Computed values

L12 Pd₃Au by DFT-PBEsol (remark: doubtful: it includes the strain energy of another functional's geometry) => energy of mixing from Pd and Au in the Fm-3m structure -57.32 meV/atom
Ta3NiSi4 [Pm], As substituting for Si (next to 2 Ni, 3 Si and 4 Ta), 25% As by DFT-PBEsol => density of states within about 0.4 eV of the Fermi level 0.471 states/eV per atom
SnGeO4 [Pc], Al substituting for Ge, 1 in 4 by DFT (r2SCAN) => net spin moment of the cell 1 μB, largest spin moment on one atom 0.424 μB
Li₃PSe₂S₂ [Fmm2, No. 42] by DFT (r2SCAN) => calculated band gap 2.71 eV
ilmenite-type lithium metatantalate [R3̄, No. 148], neutral Liᵢ, 40-atom cell by DFT-PBE => largest shift of a host atom 1.977 Å
Ga6PAs5 [Cm] by DFT-PBE => shortest distance between two atoms 2.404 Å
TiSi₃C₄ [P3m1, No. 156], (112̄0) surface, 7.8 Å film by DFT-PBE => ionization energy 4.83 eV
PdPt5ZnAl [I212121] by DFT-PBEsol => volume 14.5 Å³ per atom
A15 Nb3Al [Pm-3n], W substituting for Nb, 1 in 24 by DFT (r2SCAN) => substitution energy 0.31 eV
TiNbMo₂ [Imm2, No. 44], (010) surface, 6.6 Å film by DFT (LDA) => density of states within about 0.2 eV of the Fermi level 1.302 states/eV per atom
hcp Cd [P63/mmc], (0001) surface, 15.9 Å film by SCAN (remark: doubtful: the k-mesh, or the interpolation on it, may be too coarse) => work function 4.00 eV; vs expt.: Cd (P63/mmc): work function 4.22 eV (polycrystal or average over low-index faces)
ordered Na₀.₅Li₀.₅Ta₀.₅Nb₀.₅O₃ [R3, No. 146] by DFT-PBEsol => formation energy -2.66 eV per atom
MnP-type palladium monosilicide, neutral V_{Pd}, 32-atom cell, Pd-rich by SevenNet-l3i5 (machine-learned potential) => formation energy 2.02 eV
Sb₂Se₃ (antimony(III) selenide) [Pnma, No. 62] by r2SCAN+D3(BJ) => calculated smallest direct gap 1.021 eV; vs expt.: smallest direct gap 1.22 eV
ordered Ba₀.₂₅Sr₀.₇₅Cl₂ [Pm3̄m, No. 221] by DFT (LDA) => electron effective mass 0.37 electron masses
ordered Sb₂Se₁.₅Te₁.₅ [P1̄, No. 2], Pb_{Sb} (site 2 of 2), 1 in 12 by optB88-vdW (remark: doubtful: it includes the strain energy of another functional's geometry) => substitution energy -0.38 eV
zinc-blende cadmium(II) oxide, neutral V_{Cd}, 32-atom cell by DFT-PBE => net spin moment of the cell 1.997 μB, largest spin moment on one atom 0.251 μB
fergusonite yttrium orthoniobate, neutral Y_{Nb}, 24-atom cell by PBE0@PBE => calculated widest gap near the Fermi level 3.589 eV, calculated gap between filled and empty levels 2.336 eV, net spin moment of the cell 2 μB, largest spin moment on one atom 0.318 μB; vs expt.: YNbO4 (C2/c): optical gap 4.4 eV (at an unstated temperature, from Tauc plots of transmittance, on a single crystal)
CoPt, thin (001)-oriented layer, about 9 Å thick ({311} on the underlying cubic axes), with Ni for the outermost Pt by DFT (LDA) => work function 4.79 eV
TiN (titanium mononitride), (001) surface, 10.5 Å film by DFT (r2SCAN) => density of states within about 0.2 eV of the Fermi level 0.404 states/eV per atom
Mn₂CoNiP₂ [P2₁/m, No. 11], (010) surface, 3.4 Å film by DFT-PBEsol => surface energy 2.26 J/m²
ordered Ge₁.₅Si₁.₅C [P3m1, No. 156] by PET-OMat-S (machine-learned potential) => volume 15.7 Å³ per atom
PtCuAl₃ [P3m1, No. 156], (112̄0) surface, 6.4 Å film by DFT-PBE => surface energy 1.19 J/m²
SnGeS4 [P2/m], sheet, 1 layer by PBE+D3(BJ) => formation energy -0.35 eV per atom
Fe₅Co₄Ni [Cmmm, No. 65] by MEAM (force field) => bulk modulus 209 GPa
SnGeSi [P3m1, No. 156], (112̄0) surface, 4.2 Å film, hydrogen-capped by r2SCAN+rVV10 => ionization energy 5.08 eV
ordered WSe₁.₅S₀.₅ [Cm, No. 8], nanosheet, 1 layer by HSE06@PBE => ionization energy 5.29 eV
ordered GaP₀.₄As₀.₆ [R3m, No. 160], (112̄0) surface, 8.0 Å film by DFT (LDA) => ionization energy 5.20 eV
chalcopyrite cadmium silicon diarsenide, (110) surface, 6.3 Å film by HSE06@PBE => ionization energy 5.48 eV
ordered Ga₀.₅Al₀.₅Bi [P1, No. 1] by PBE0 (remark: doubtful: the k-mesh, or the interpolation on it, may be too coarse) => calculated widest gap near the Fermi level 0.554 eV, calculated gap between filled and empty levels 0.554 eV
MgGeO₂ [Pnma, No. 62], (001) surface, 15.1 Å film by DFT (LDA) => calculated smallest direct gap 1.619 eV
HfO2 [Pca21], (100) surface, 10.4 Å film by HSE06@PBE => calculated smallest direct gap 5.978 eV; vs expt.: bulk HfO2 (phase not stated): smallest direct gap 5.9 eV